First-principles data

K$_2$SiO$_3$ in P2$_1$/c was studied in HSE06+D3, where its length of lattice vector a equals 6.199 Å, its b equals 12.583 Å, its length of lattice vector c equals 15.549 Å and its interaxial angle β equals 107.48 degrees.
Ni$_3$Sn$_4$ in C2/m was studied in r²SCAN, where its cell volume per atom equals 17.8 Å^3/atom. Experiment gives Ni3Sn4 (C2/m) a volume of 17.86 Å³/atom (diffraction).
Within optB86b-vdW, InSb$_2$Se$_4$Br in C2/m is found to have a formation energy per atom of -0.42 eV per atom.
KCu3S2 in C2/m was studied in HSEsol, where its calculated band-gap energy equals 1.50 eV. In experiments on it, the band gap is 1.46 eV (powder, UV-vis absorption).
hexagonal perovskite Ba$_5$Ta$_4$O$_{15}$ was studied in r²SCAN+D4, where its cell volume per atom equals 14.3 Å^3/atom. Experimentally, it has a volume of 14.29 Å³/atom (298 K, diffraction).
Within RPBE, CuF in F-43m is found to have a length of lattice vector a of 4.991 Å.
Within PBE0, AuCl$_3$ in P2$_1$/c is found to have a length of lattice vector a of 7.289 Å, a b of 11.764 Å, a length of lattice vector c of 6.953 Å and an interaxial angle β of 115.35 degrees. In experiments on AuCl3 (P21/c), a = 6.57, b = 11.04, c = 6.44 Å (X-ray cell quoted from Acta Cryst. 11, on the paper's own axes).
Within OFR2, tetragonal TlSe is found to have a longitudinal sound speed of 2.37 km/s, a transverse sound velocity v$_t$ of 1.27 km/s and a Debye temp. of 138 K. As measured, it has a Debye temperature of 180 K (tetragonal).